First-principles data

| Formula | Space group | Case | Theory | Remark | Result | experiment |
|---|---|---|---|---|---|---|
| Pd4Ni2Ge3 | Amm2 | - | SCAN | - | DOS within ~0.2 eV of EF 0.303 states/eV per atom | - |
| zinc-blende MgSe | F-43m | - | PBE+D3(BJ) | - | ⟨ε∞⟩ 4.639; direction-averaged n(0) 2.154; birefringence n∥ − n⊥ relative to the optic axis 0.000 | MgSe (phase not stated): refractive index 2.42 (at 589 nm); MgSe (rock-salt, Fm-3m): electronic permittivity 5.95 |
| Hf2ZrTiO8 | Cmmm | +1.2% biaxial strain in the (010) plane | GGA-PBEsol | - | cell length a 6.818 angstrom; length of lattice vector b 6.704 angstrom; c 6.379 angstrom; calculated density 7.109 g/cm3; mean nearest-neighbor separation 2.025 angstrom; shortest Zr–neighbor distance in the first coordination shell 2.066 angstrom | - |
| Cd4Zn2SSe5 | P3m1 | -1.5% biaxial strain in the (0001) plane | r²SCAN | - | cell length a 4.122 angstrom; c 20.99 angstrom; calculated density 5.416 g/cm3; mean nearest-neighbor separation 2.518 angstrom; shortest Zn–neighbor distance in the first coordination shell 2.444 angstrom; largest Zn–ligand distance in the first coordination shell 2.500 angstrom | - |
| ZrTlAlAs2 | P-4m2 | - | GGA-PBEsol | - | calculated density 5.979 g/cm3; mean nearest-neighbor separation 2.735 angstrom; cell length a 4.087 angstrom; c 7.854 angstrom; avg. NN distance at the Zr site (8 neighbors) 2.778 angstrom | - |
| InGa3Se4 | P3m1 | - | PBE+D3(BJ) | - | ΔEf -0.5 eV per atom | - |
| WTi3O8 | Cmmm | - | RPBE | - | DOS within ~0.4 eV of EF 0.528 states/eV per atom | - |
| ScInN2 | R-3m | +2% biaxial strain in the (11-20) plane | GGA-PBEsol | without LO-TO splitting | highest-frequency Γ mode without LO–TO splitting 560 cm-1 | - |
| LiBS2 | R3m | - | HSE06@PBE | - | calculated lowest direct band-gap energy E_dir 2.139 eV | - |
| GeSi3 | P3m1 | - | r²SCAN | - | volume per atom 21 Å^3/atom | - |
| Ge3Si | P-4m2 | -1% biaxial strain in the (100) plane | PET-MAD-S 1.6 (machine-learned potential) | - | frequency of the lowest Γ-point optical mode (negative values denote imaginary frequencies) 91.59 cm-1 | - |
| TiNi4Al | F-43m | - | GGA-PBEsol | - | ΔEf -0.4 eV per atom | - |
| AgCuS | Cmcm | +2.25% biaxial strain in the (100) plane | GGA-PBEsol | doubtful | average in-plane normal stress (+ tensile, − compressive) 1.268 GPa | - |
| Hf2ZrTiN4 | P2/m | - | PET-OMat-S (machine-learned potential) | - | ΔEf -1.8 eV per atom | - |
| pilsenite (Bi4Te3) | - | -3% biaxial strain in the (0001) plane | LDA | - | total energy per atom referenced to zero strain 13.62 meV/atom; average in-plane normal stress (+ tensile, − compressive) -2.260 GPa | - |
| CdBe5Sb4 | P-42m | - | revTPSS | doubtful | DOS within ~0.2 eV of EF 0.181 states/eV per atom | - |
| Ca2Sc2CAs2 | P-6m2 | - | SevenNet-l3i5 (machine-learned potential) | - | Hill-averaged shear modulus GH 25.29 GPa; Young's modulus (Voigt–Reuss–Hill average) 68.02 GPa; second-order elastic constant C11 96.66 GPa; second-order elastic constant C12 66.30 GPa; second-order elastic constant C13 47.79 GPa; second-order elastic constant C33 142.1 GPa | - |
| Au4Al5Sn3 | P-42m | - | GGA-PBE | - | ΔEf -0.3 eV per atom | - |
| Mo4FeCoB4 | P4/m | +2% biaxial strain in the (110) plane | GGA-PBE | - | c 3.247 angstrom; calculated density 8.413 g/cm3; mean nearest-neighbor separation 2.130 angstrom; shortest Co–neighbor distance in the first coordination shell 2.264 angstrom; largest Co–ligand distance in the first coordination shell 2.317 angstrom; lattice strain Δd/d0 of the (110) planes -1.391 % | - |
| HfSSe | P3m1 | +3% biaxial strain in the (0001) plane, other dimensions held | r²SCAN+D3(BJ) | - | calculated Eg 1.1 eV | - |
| δ′-Ti2N | I41/amd | - | GGA-PBEsol | - | volume per atom 12 Å^3/atom | volume 12.58 Å³/atom (diffraction) |
| NbSSe | P-3m1 | - | PBE+D3(BJ) | - | volume per atom 20 Å^3/atom | - |
| LuSc3Ga2Al2O12 | R3 | +2.4% uniaxial strain along [0001], other dimensions held | GGA-PBE | - | calculated lowest direct band-gap energy E_dir 4.098 eV | - |
| RhPt | R-3m | +1.2% shear strain between [1-100] and [11-20] | GGA-PBEsol | - | mean nearest-neighbor separation 2.712 angstrom; shortest Rh–neighbor distance in the first coordination shell 2.712 angstrom; largest Rh–ligand distance in the first coordination shell 2.740 angstrom | - |
| Mg3Zn5O8 | Pm | -1% uniaxial strain along [001] | PW91 | - | harmonic average of the effective mass of holes over crystal directions 0.763 m_e | - |
| Mn3NiF8 | P2/m | - | AM05 | - | maximum atom-resolved spin moment 4.553 μ_B | - |
| Sc3In2N5 | Immm | - | GGA-PBEsol | - | volume per atom 12 Å^3/atom | - |
| Mo2S2SeTe | P3m1 | -0.5% biaxial strain in the (0001) plane | rVV10 | - | lattice strain Δd/d0 of the (0001) planes 0.251 % | - |
| SnSi2O6 | C2 | +2.4% biaxial strain in the (010) plane | rigid-ion Morse (force field) | - | total energy per atom referenced to zero strain 3.943 meV/atom; average in-plane normal stress (+ tensile, − compressive) 1.894 GPa | - |
| Mo2Ga3 | P4/m | - | PET-OMat-S (machine-learned potential) | without LO-TO splitting | highest-frequency Γ mode without LO–TO splitting 263 cm-1 | - |
| vacancy-ordered double perovskite Rb2SnCl6 | Fm-3m | -3% uniaxial strain along [110] | GGA-PBEsol | - | εs 8 | - |
| TaAl | R-3m | - | LAK | - | calculated Eg 0.0 eV | TaAl (phase not stated): band gap 0 eV (metallic, no gap) |